Simulation summary

Pt2PdSb2 (R-3m) by HSE -> lowest optical phonon frequency at Γ (imaginary shown as negative) 69.14 1/cm
Al2GaB2P5 (R3m) by GGA-PBEsol -> lowest optical phonon frequency at Γ (imaginary shown as negative) 68.44 1/cm
PtSBr2 (P21/m), -2% biaxial strain in the (100) plane by HSE -> calculated band-gap energy 2.14 eV
HgCaCl2 (R-3m) by GGA-PBEsol -> formation energy per atom -1.73 eV atom⁻¹
TiZnF6 (Fm-3m), +3% equibiaxial strain in (001), other strain components zero by GGA-PBEsol (remark: without LO-TO splitting) -> maximum zone-center phonon frequency (no LO-TO splitting) 621 1/cm
La2ZnCd3 (P-6m2) by GGA-PBEsol -> bulk elastic modulus 54 GPa
RhW (Pmma) by HISS -> calculated band-gap energy 0.00 eV; vs experimental value: RhW (phase not stated): band gap = 0 eV (a metal, no gap)
alpha-WP2, +3.6% [100]/[010] shear strain by r²SCAN -> electrical resistivity at 300 K 51.2 uOhm cm
WAlO4 (C2/m) by r²SCAN -> formation energy per atom -2.71 eV atom⁻¹
SrLi2GeS2Se2 (C2), -1% biaxial strain in the (001) plane by GGA-PBEsol -> mean atomic volume 21.7 Å3/atom
YSeF (C2/m) by r2SCAN+D3(BJ)-ATM -> mean atomic volume 21.0 Å3/atom; vs experimental value: YSeF (Pnma): volume = 21.28 Å³/atom (diffraction)
AlAs, (111)-plane biaxial strain: +2% by GGA-PBEsol -> ε(0) 11.9; vs experimental value: unstrained AlAs (F-43m): static permittivity = 10.06 (300 K, derived from the measured refractive index)